{"formula": "La2VTe5", "sg": "Pbam", "xc": "r2SCAN+rVV10", "largest atomic moment [μB]": 2.04, "magnetisation [T]": 0.00, "size of the spin polarisation at Fermi level [%]": 0.00, "lead of parallel spins over the best other order [meV per magnetic atom]": -8}
{"formula": "Ge2TaSe4", "sg": "P3", "xc": "r2SCAN+rVV10", "largest atomic moment [μB]": 0.23, "magnetisation [T]": 0.00, "size of the spin polarisation at Fermi level [%]": 0.00, "lead of parallel spins over the best other order [meV per magnetic atom]": -4}
{"formula": "Ti4MnInGaAl", "sg": "Pmmm", "xc": "DFT (r2SCAN)", "largest atomic moment [μB]": 3.65, "magnetisation [T]": 0.04, "size of the spin polarisation at Fermi level [%]": 43, "lead of parallel spins over the best other order [meV per magnetic atom]": 23}
{"formula": "Ti5Co2AlC5", "sg": "P4/mmm", "xc": "DFT (PBEsol)", "largest atomic moment [μB]": 0.48, "magnetisation [T]": 0.00, "size of the spin polarisation at Fermi level [%]": 0.00, "lead of parallel spins over the best other order [meV per magnetic atom]": -6}
{"formula": "YMnAsTe", "sg": "Pmmn", "xc": "r2SCAN+rVV10", "largest atomic moment [μB]": 3.95, "magnetisation [T]": 0.00, "lead of parallel spins over the best other order [meV per magnetic atom]": -413}
{"formula": "Sc2Mn3Co", "sg": "C2/m", "xc": "DFT (r2SCAN)", "largest atomic moment [μB]": 3.31, "magnetisation [T]": 0.30, "size of the spin polarisation at Fermi level [%]": 4, "lead of parallel spins over the best other order [meV per magnetic atom]": -106}
{"formula": "GaZrO4", "sg": "I4/mcm", "xc": "DFT (r2SCAN)", "remark": "the magnetic order is undecided", "largest atomic moment [μB]": 0.24, "magnetisation [T]": 0.18, "size of the spin polarisation at Fermi level [%]": 100, "lead of parallel spins over the best other order [meV per magnetic atom]": 4}
{"formula": "SrMn3Sb2O9", "sg": "P63/mcm", "xc": "r2SCAN+U", "largest atomic moment [μB]": 3.82, "magnetisation [T]": 0.00, "size of the spin polarisation at Fermi level [%]": 0.00, "lead of parallel spins over the best other order [meV per magnetic atom]": -13}
{"formula": "Sr5O4", "sg": "P4/nmm", "xc": "DFT (r2SCAN)", "remark": "the magnetic order is undecided", "largest atomic moment [μB]": 0.05, "magnetisation [T]": 0.01, "size of the spin polarisation at Fermi level [%]": 28}
{"formula": "CuMg2NiO4", "sg": "I4/mcm", "xc": "r2SCAN+U", "largest atomic moment [μB]": 1.65, "magnetisation [T]": 0.00, "lead of parallel spins over the best other order [meV per magnetic atom]": -123.9}
{"formula": "CuIn2GeO6", "sg": "C2/c", "xc": "r2SCAN+rVV10", "largest atomic moment [μB]": 0.68, "magnetisation [T]": 0.00, "lead of parallel spins over the best other order [meV per magnetic atom]": -1}
{"formula": "Ca3CTe", "sg": "C2/m", "xc": "DFT (r2SCAN)", "remark": "the magnetic order is undecided", "largest atomic moment [μB]": 0.03, "magnetisation [T]": 0.01, "size of the spin polarisation at Fermi level [%]": 10}
{"formula": "LaV2Cu2", "sg": "P-3m1", "xc": "DFT (r2SCAN)", "remark": "the magnetic order is undecided", "largest atomic moment [μB]": 1.24, "magnetisation [T]": 0.05, "size of the spin polarisation at Fermi level [%]": 1}
{"formula": "cubic Cu2O(SeO3)", "xc": "r2SCAN+rVV10", "largest atomic moment [μB]": 0.65, "magnetisation [T]": 0.13, "lead of parallel spins over the best other order [meV per magnetic atom]": -19.5, "measured": "ordered moment 0.92 μB (cubic chiral, for Cu, 20 K, neutron powder diffraction), net moment 0.143 μB/atom (at 2 K, by SQUID magnetometry, on a single crystal)"}
{"formula": "Ba6Ni2O9", "sg": "Pmmm", "xc": "DFT (r2SCAN)", "remark": "the magnetic order is undecided", "largest atomic moment [μB]": 1.06, "magnetisation [T]": 0.09, "size of the spin polarisation at Fermi level [%]": 53, "lead of parallel spins over the best other order [meV per magnetic atom]": 1.6}
{"formula": "PtAlCrSe4", "sg": "P-3m1", "xc": "r2SCAN+rVV10", "remark": "the magnetic order is undecided", "largest atomic moment [μB]": 2.99, "magnetisation [T]": 0.24, "size of the spin polarisation at Fermi level [%]": 15, "lead of parallel spins over the best other order [meV per magnetic atom]": 0.0}
{"formula": "NiPd5Hg4", "sg": "P4/mmm", "xc": "DFT (r2SCAN)", "remark": "the magnetic order is undecided", "largest atomic moment [μB]": 1.06, "magnetisation [T]": 0.08, "size of the spin polarisation at Fermi level [%]": 35, "lead of parallel spins over the best other order [meV per magnetic atom]": 3}
{"formula": "ZrCoPd2", "sg": "Cm", "xc": "DFT (r2SCAN)", "remark": "the magnetic order is undecided", "largest atomic moment [μB]": 1.64, "magnetisation [T]": 0.00, "size of the spin polarisation at Fermi level [%]": 0.00, "lead of parallel spins over the best other order [meV per magnetic atom]": -7}
{"formula": "VTe2", "sg": "Pnnm", "xc": "r2SCAN+rVV10", "largest atomic moment [μB]": 2.40, "magnetisation [T]": 0.00, "lead of parallel spins over the best other order [meV per magnetic atom]": -19}
{"formula": "Sc2Ge", "sg": "Pmma", "xc": "DFT (r2SCAN)", "remark": "the magnetic order is undecided", "largest atomic moment [μB]": 0.25, "magnetisation [T]": 0.02, "size of the spin polarisation at Fermi level [%]": 4, "lead of parallel spins over the best other order [meV per magnetic atom]": 1}
{"formula": "Pd4Ru5O12", "sg": "P2/m", "xc": "DFT (r2SCAN)", "largest atomic moment [μB]": 0.73, "magnetisation [T]": 0.00, "size of the spin polarisation at Fermi level [%]": 0.00}
{"formula": "CaZn2CoTe4", "sg": "P3m1", "xc": "DFT (r2SCAN)", "remark": "the magnetic order is undecided", "largest atomic moment [μB]": 2.06, "magnetisation [T]": 0.10, "size of the spin polarisation at Fermi level [%]": 38, "lead of parallel spins over the best other order [meV per magnetic atom]": 0.0}
{"formula": "CaTiRhAgBi3", "sg": "P3m1", "xc": "DFT (r2SCAN)", "remark": "the magnetic order is undecided", "largest atomic moment [μB]": 0.37, "magnetisation [T]": 0.00, "size of the spin polarisation at Fermi level [%]": 0.00, "lead of parallel spins over the best other order [meV per magnetic atom]": -1}
{"formula": "Mn4Sn", "sg": "I4/m", "xc": "DFT (r2SCAN)", "largest atomic moment [μB]": 3.78, "magnetisation [T]": 0.00, "size of the spin polarisation at Fermi level [%]": 0.00, "lead of parallel spins over the best other order [meV per magnetic atom]": -112}
{"formula": "CuMgFeO3", "sg": "P2/m", "xc": "r2SCAN+U", "largest atomic moment [μB]": 3.99, "magnetisation [T]": 0.00, "lead of parallel spins over the best other order [meV per magnetic atom]": -6}
{"formula": "Co4IrGa8", "sg": "P4/mmm", "xc": "DFT (r2SCAN)", "largest atomic moment [μB]": 1.15, "magnetisation [T]": 0.00, "size of the spin polarisation at Fermi level [%]": 0.00, "lead of parallel spins over the best other order [meV per magnetic atom]": -23}
{"formula": "Cu2Co3O4", "sg": "I-42m", "xc": "r2SCAN+U", "largest atomic moment [μB]": 2.51, "magnetisation [T]": 0.00, "lead of parallel spins over the best other order [meV per magnetic atom]": -25}
{"formula": "Ni2Pd3Cu2Au", "sg": "P4mm", "xc": "DFT (r2SCAN)", "largest atomic moment [μB]": 1.04, "magnetisation [T]": 0.26, "size of the spin polarisation at Fermi level [%]": 48, "lead of parallel spins over the best other order [meV per magnetic atom]": 14}
{"formula": "FeP3N6", "sg": "P-62c", "xc": "r2SCAN+rVV10", "largest atomic moment [μB]": 3.25, "magnetisation [T]": 0.38, "size of the spin polarisation at Fermi level [%]": 35, "lead of parallel spins over the best other order [meV per magnetic atom]": 11}
{"formula": "Cr3ZnB", "sg": "Cmcm", "xc": "DFT (r2SCAN)", "remark": "the magnetic order is undecided", "largest atomic moment [μB]": 2.82, "magnetisation [T]": 0.00, "size of the spin polarisation at Fermi level [%]": 0.00}
{"formula": "Ba3Ni2O5", "sg": "P4/nmm", "xc": "r2SCAN+U", "largest atomic moment [μB]": 1.62, "magnetisation [T]": 0.00, "lead of parallel spins over the best other order [meV per magnetic atom]": -16}
{"formula": "Fe2O3", "sg": "Pc", "xc": "r2SCAN+U", "largest atomic moment [μB]": 3.95, "magnetisation [T]": 0.53, "lead of parallel spins over the best other order [meV per magnetic atom]": -274, "measured": "Fe2O3 (α, R-3c): ordered moment 4.9 μB (for Fe, 4.2 K); Fe2O3 (γ, maghemite, spinel, Fd-3m): saturation magnetisation 0.503 T (298 K, approximate, bulk value)"}